Computed values

formula & symmetry & case & functional & remark & result & measured \\
\hline
LiAu$_3$Y$_4$ & P4/mmm & -2.4% biaxial strain parallel to (001) & vdW-DF-C09 & - & electronic DOS in a window of about ±0.2 eV centered on the Fermi energy 0.703 states/eV per atom; E$_{strained}$ − E$_{unstrained}$ 9.572 meV per atom; half-trace of the in-plane stress tensor (compression negative) -2.634 GPa & - \\
SrHfO$_3$ (strontium hafnate) & Cmcm & - & PBEsol & - & E$_{form}$ -3.33 eV per atom & SrHfO3 (monoclinic): formation enthalpy = -1827 kJ/mol \\
ordered HgS$_{0.5}$Se$_{0.25}$Te$_{0.25}$ & I$\bar{4}$2m & cell parameters taken from Cd$_4$S$_2$SeTe & PBEsol & without LO-TO splitting & highest Γ-point phonon frequency 261 cm⁻¹ & - \\
Sb$_3$GaN$_2$As$_2$ & Amm2 & - & LDA & - & computed electronic band gap 0.00 eV & - \\
MgIn$_2$Se$_4$ (magnesium indium selenide) & I422 & - & evGW0@r2SCAN & - & computed smallest direct gap 0.882 eV & - \\
Ge$_3$Sn$_3$S$_4$Se$_2$ & P3m1 & - & PET-OMat-S (machine-learned potential) & - & K$_0$ 35 GPa & - \\
Al$_2$Ru$_3$W & P4/mmm & - & PBEsol & - & volume per atom 13.7 Å³ per atom & - \\
Pd$_2$Pt & Cmcm & - & PET-OMat-S (machine-learned potential) & without LO-TO splitting & highest Γ-point phonon frequency 207 cm⁻¹ & - \\
Li2LaAlTe4 & P2/m & - & HSE06 & - & computed electronic band gap 0.72 eV & - \\
B2 FeCo & Pm$\bar{3}$m & - & WC & - & net magnetic moment μ 2.26 μ_B/atom & saturation moment per atom = 2.35 μB (CuZn type, 0 K, ordered state) \\
ordered Cd$_{0.2}$Mg$_{0.8}$O & I$\bar{4}$m2 & - & PBEsol & - & CBM effective mass 0.34 m_e & - \\
Sr6SSe3Te2 & C2/m & - & r2SCAN+SOC & - & volume per atom 32.6 Å³ per atom & - \\
LiGaS$_2$ (lithium thiogallate) & I$\bar{4}$2d & - & BEEF-vdW & - & C$_{44}$ -9.91 GPa & - \\
Ni$_2$Pt$_2$Co & I4mm & - & EAM (force field) & - & lowest optical phonon frequency at Γ (imaginary shown as negative) 70.69 cm⁻¹ & - \\
Ta$_2$O$_5$ (tantalum pentoxide) & C2/m & under 9 GPa & HLE17 & - & computed smallest direct gap 2.338 eV & Ta2O5 (Amm2) at ambient pressure: band gap = 4.0 eV (powder, diffuse reflectance) \\
Co$_2$YSi$_2$ & I4/mmm & - & MS2 & - & electronic DOS in a window of about ±0.2 eV centered on the Fermi energy 0.333 states/eV per atom & - \\